{"formula": "BeHgS2", "sg": "Pmn21", "xc": "DFT (PBEsol)", "polycrystalline longitudinal elastic wave velocity vl [km s⁻¹]": 4.363, "transverse elastic wave velocity in the polycrystal [km s⁻¹]": 2.307, "θD from elastic constants [K]": 288.9}
{"formula": "CuPS3", "sg": "P42/mnm", "case": "ε_[001] = +2.4%, uniaxial", "xc": "DFT (PBEsol)", "computed energy gap [eV]": 1.09, "experimental value": "unstrained CuPS3 (P42/mnm): band gap 2.2 eV (298 K, UV-vis diffuse reflectance)"}
{"formula": "LiAlTe2", "sg": "P-3m1", "xc": "DFT (r2SCAN)", "computed direct band gap [eV]": 1.670}
{"formula": "Ti", "sg": "P6/mmm", "xc": "HISS", "computed energy gap [eV]": 0.00, "experimental value": "Ti (P63/mmc): band gap 0 eV (a metal, no gap)"}
{"formula": "MgCdSe2", "sg": "P-4m2", "case": "biaxially strained by -1.5% in the (100) plane", "xc": "DFT (r2SCAN)", "static dielectric constant ε0": 8.0}
{"formula": "IrCuGa4", "sg": "I422", "xc": "DFT (PBEsol)", "remark": "without LO-TO splitting", "highest optical phonon frequency at Γ [cm^-1]": 286}
{"formula": "MgBeSi2As4", "sg": "I-4", "xc": "r2SCAN+rVV10", "effective mass of electrons [m0]": 0.38}
{"formula": "YScZnIn", "sg": "F-43m", "case": "at the lattice parameters of YScAgIn", "xc": "MGGAC", "D(E) averaged from about 0.2 eV below to about 0.2 eV above EF [states/eV per atom]": 0.639, "avg. Fermi velocity vF [10⁵ m/s]": 3.629}
{"formula": "Ta2Al5Co", "sg": "Cmmm", "xc": "DFT (PBEsol)", "remark": "not the ground state", "magnetization M [μB/atom]": 0.29}
{"formula": "SnPb3S8", "sg": "R-3", "xc": "DFT (PBEsol)", "incompressibility [GPa]": 45}
{"formula": "BaZnGe", "sg": "P63/mmc", "case": "biaxially strained by +1.6% in the (0001) plane", "xc": "HSEsol", "computed energy gap [eV]": 0.00}
{"formula": "Cs2NaIrCl6", "sg": "Fm-3m", "case": "under uniaxial strain of +1.6% in the [110] direction, other dimensions fixed", "xc": "r2SCAN+D3(BJ)", "min. optical phonon freq. at Γ (imag. as negative) [cm^-1]": 51.37, "mean electronic dielectric constant ε∞": 3.095, "zero-frequency electronic refractive index (directional average)": 1.759}
{"formula": "W2SO5", "sg": "P4mm", "case": "+1.5% biaxial strain in the (110) plane", "xc": "DFT (r2SCAN)", "remark": "without LO-TO splitting", "highest optical phonon frequency at Γ [cm^-1]": 1044}
{"formula": "Ba2Fe2Rh2As3P", "sg": "C2", "xc": "MACE-MPA-0 (machine-learned potential)", "incompressibility [GPa]": 68}
{"formula": "GaIn3PAs3", "sg": "Pmm2", "xc": "DFT (LDA)", "atomic volume [Å3/atom]": 25.6}
{"formula": "MgCdMn4Te6", "sg": "P3m1", "xc": "MS2", "remark": "not the ground state", "maximum spin magnetic moment on a single atom [Bohr magnetons]": 4.443}
{"formula": "GaAl2As3", "sg": "I-4m2", "case": "+2% uniaxial strain along [001], other dimensions held", "xc": "PBE0", "computed energy gap [eV]": 2.66}
{"formula": "TiW2NbC2", "sg": "Pm", "xc": "r2SCAN+rVV10", "formation energy per atom [eV/atom]": -0.46}
{"formula": "LaScPt2Zn", "sg": "I-4m2", "case": "biaxially strained by -3% in the (001) plane", "xc": "PET-OMAD-S (machine-learned potential)", "E(ε) − E(0) [meV per atom]": 17.32, "mean biaxial stress (tension positive) [GPa]": -4.365}
{"formula": "Sc2RuZn2", "sg": "I4/mmm", "xc": "DFT (PBEsol)", "atomic volume [Å3/atom]": 16.5}
{"formula": "Sc2Ga3N5", "sg": "Imm2", "xc": "PET-OMat-S (machine-learned potential)", "remark": "without LO-TO splitting", "highest optical phonon frequency at Γ [cm^-1]": 653}
{"formula": "SnPtS3Se", "sg": "Cm", "case": "under uniaxial strain of +3% in the [001] direction, other dimensions fixed", "xc": "rVV10", "remark": "without LO-TO splitting", "highest optical phonon frequency at Γ [cm^-1]": 297}
{"formula": "Pt5InGe", "sg": "P4/mmm", "xc": "hybrid DFT (HSE06)", "remark": "doubtful: it includes the strain energy of another functional's geometry", "formation energy per atom [eV/atom]": -0.57}
{"formula": "Al3NPAs", "sg": "Imm2", "case": "ε_[010] = +0.5%, uniaxial", "xc": "DFT (r2SCAN)", "min. optical phonon freq. at Γ (imag. as negative) [cm^-1]": 113.0, "directionally averaged lattice thermal conductivity κL at 300 K [W/m-K]": 24.76, "isotopically pure lattice thermal conductivity κ_pure at 300 K, averaged over x, y and z [W/m-K]": 24.76}